Simulation summary

Calculations on ullmannite-type PdSbS with r²SCAN yield a modulus of elasticity in shear of 36 GPa and an elastic modulus (E) of 97 GPa.
With r²SCAN+rVV10, we obtain for Ni2Se3 (space group Pbcn) a modulus of elasticity in shear of 43 GPa and an elastic modulus (E) of 113 GPa.
Calculations on Nb5S2 (space group I4/mmm) with r²SCAN+rVV10 yield a modulus of elasticity in shear of 37 GPa and an elastic modulus (E) of 99 GPa.
With r²SCAN+rVV10, we obtain for Zn3WO6 (space group C2/c) a modulus of elasticity in shear of 53 GPa and an elastic modulus (E) of 141 GPa.
With r²SCAN+rVV10, we obtain for beta-NaFeO2-type MgSiN2 a modulus of elasticity in shear of 113 GPa and an elastic modulus (E) of 283 GPa. Experiment gives it a shear modulus of 113 GPa (powder) and a Young's modulus of 281 GPa (powder).
Calculations on LiSr3GaAs2S2 (space group P2/m) with r²SCAN yield a modulus of elasticity in shear of 36 GPa and an elastic modulus (E) of 87 GPa.
With r²SCAN, we obtain for CsBa3Ni8Ge2As6 (space group P4/mmm) a modulus of elasticity in shear of 23 GPa and an elastic modulus (E) of 61 GPa.
With r²SCAN, we obtain for Mn2AuTe6 (space group P21/c) a modulus of elasticity in shear of 20 GPa and an elastic modulus (E) of 53 GPa.